Calculated properties

formula, space group, functional, remark, result, expt.
orthorhombic ScCr₂Co, "Pmma, #51", r2SCAN, -, V/N 14.4 Å^3/atom, -
trigonal InThMo₂N₅, "P3, #143", r2SCAN, -, formation energy per atom -0.73 eV per atom, -
CoF3, C2/c, "HSE06 fit to orders, Monte Carlo", "classical, and 475 K with the quantum factor", Néel temperature from HSE06 energy mapping 317 K, CoF3 (perovskite): Néel temperature = 460 K
half-Heusler ZrRuTe, -, r2SCAN, -, V/N 20.9 Å^3/atom, -
triclinic CuPt₃CrS₅, "P1, #1", r2SCAN+rVV10, -, formation energy per atom -0.60 eV per atom, -
orthorhombic Y₅B, "Pmmn, #59", r2SCAN, -, formation energy per atom -0.14 eV per atom, -
Mg2CoSe3, Imm2, r2SCAN+U, -, V/N 21.2 Å^3/atom, -
monoclinic NbN₂, "C2/m, #12", r2SCAN, -, V/N 11.7 Å^3/atom, -
SrCu3, P-3, r2SCAN, -, net spin moment 0.00 μB/atom, -
monoclinic Ti₂Si₂O₇, "C2/m, #12", HSE06, -, formation energy per atom -3.00 eV per atom, -
monoclinic WMo₃O₈, "C2/m, #12", r2SCAN+U, -, max. atomic moment 1.57 μB; magnetisation μ0M 0.66 T; abs((N_↑ − N_↓)/(N_↑ + N_↓)) at EF 100 %; energy gain of the FM state over the most stable alternative spin configuration 5.6 meV per magnetic atom, -
Ru7Si8, R3, the RPA on the volume (on r2SCAN's orbitals), -, RPA equilibrium volume 13.50 Å^3/atom, -
tetragonal HoMn₂Si₂, "I4/mmm, #139", r2SCAN, -, V/N 15.6 Å^3/atom, volume = 15.93 Å³/atom (diffraction)
monoclinic FeVO(PO₄), "C2/c, #15", r2SCAN+U, -, energy of the lowest non-altermagnetic order relative to the lowest altermagnetic order -8.1 meV per magnetic atom, -
Co2As2O7, P3, r2SCAN+U, -, net spin moment 0.00 μB/atom, -
tetragonal RuNb₃O₁₀, "I4/mmm, #139", r2SCAN, -, net spin moment 0.00 μB/atom, -